Computed values

barium bismuth oxide (Ba₄Bi₂O) [I4mm] | HSE06 | calculated band gap 1.07 eV
Cu2HgSnTe4 [I-42m] | HSE06 | calculated band gap 0.42 eV
potassium samarium copper arsenide (KSmCu₂As₂) [P3̄m1] | HSE06 (remark: 4f levels left out) | calculated band gap 0.00 eV
sodium iridium silicide (NaIrSi) [P2₁3] | r²SCAN | calculated band gap 0.00 eV
Ge₂P₂S₆ [C2/m] | DD-RSH-CAM with spin-orbit coupling | calculated band gap 1.79 eV
L12 YPt₃ | BEEF-vdW | calculated band gap 0.00 eV
chalcopyrite AgAlTe₂ | DD-RSH-CAM with spin-orbit coupling | calculated band gap 2.29 eV; vs experiment: band gap 2.27 eV (chalcopyrite, 300 K)
cesium silver vanadium sulfide (Cs₂AgVS₄) [Fddd] | HSE06 | calculated band gap 2.41 eV
AgBi₂Se₃Cl [P2₁/m] | HSE06 with spin-orbit coupling | calculated band gap 0.82 eV
KSeO₂Cl [P2₁/m] | HSE06 | calculated band gap 2.97 eV
ScOI [P21/c] | HSE06 | calculated band gap 3.18 eV
sodium lithium hydride (NaLi₂H₃) [Cmc2₁] | HSE06 | calculated band gap 4.98 eV
Heusler Ni₂TiIn | r²SCAN | calculated band gap 0.00 eV
BiBr₂Cl [Cmcm] | HSE06+D3 | calculated band gap 3.04 eV
silver chromium oxide (Ag₂CrO₄) [Fddd] | HSE06 | calculated band gap 1.57 eV; vs experiment: Ag2CrO4 (Pnma): band gap 1.75 eV (powder)
Rb3TbF6 [R3] | HSE06 (remark: 4f levels left out) | calculated band gap 8.21 eV